DFT results

| formula | symmetry | case | experiment | functional | result |
|---|---|---|---|---|---|
| Na2MnF4 | I4/mmm | - | - | PBEsol | CBM effective mass 0.56 m_e |
| PbSi5C6 | P3m1 | - | - | GFN1-xTB (tight binding) | CBM effective mass 0.73 m_e |
| Zr3Al3C5 | P6_3/mmc | - | - | optB88-vdW | electronic density of states near the Fermi level (within about 0.4 eV) 0.094 states/eV per atom |
| orthorhombic MgGeN2 | Pna21 | +1.5% uniaxial strain along [001] | - | PBEsol | atomic volume 11.9 A^3/atom |
| PdAu | R-3m | (0001) in-plane biaxial strain of +0.8% | - | r²SCAN | atomic volume 16.4 A^3/atom |
| TiCrO4 | Pmn2_1 | - | - | PBEsol | calculated density 4.241 g/cc; mean nearest-neighbour (NN) spacing 1.879 Å; a-axis lattice constant 2.910 Å; b 9.230 Å; cell length c 4.777 Å; ⟨dNN⟩ (Cr site, 6-fold coordination) 1.905 Å |
| Zn3WN4 | P2_1 | - | Zn3WN4 (Pmn21): band gap 4.0 eV (powder, diffuse reflectance) | HSE06@PBE | calculated band gap 1.90 eV |
| Ta6Co16GeSi6 | Fm-3m | - | - | PBE | maximum site-projected spin moment 0.000 Bohr magnetons |
| Hf4S7Se | P3m1 | - | - | rev-vdW-DF2 | CBM effective mass 0.60 m_e |
| GaScN2 | P3m1 | - | - | GW (G₀W₀@PBE) | calculated band gap 3.02 eV |
| TaNb2N3 | Cm | -0.75% strain applied along the [010] axis | - | PBEsol | a-axis lattice constant 7.664 Å; b 2.908 Å; cell length c 5.841 Å; calculated density 10.67 g/cc; mean nearest-neighbour (NN) spacing 2.208 Å; shortest Ta–neighbor distance in the first coordination shell 2.204 Å |
| Pb2TiHfO6 | Pmm2 | -2% biaxial strain in the (001) plane | - | optB88-vdW | total energy per atom referenced to zero strain 7.564 meV atom⁻¹; mean in-plane stress (negative in compression) -4.038 GPa |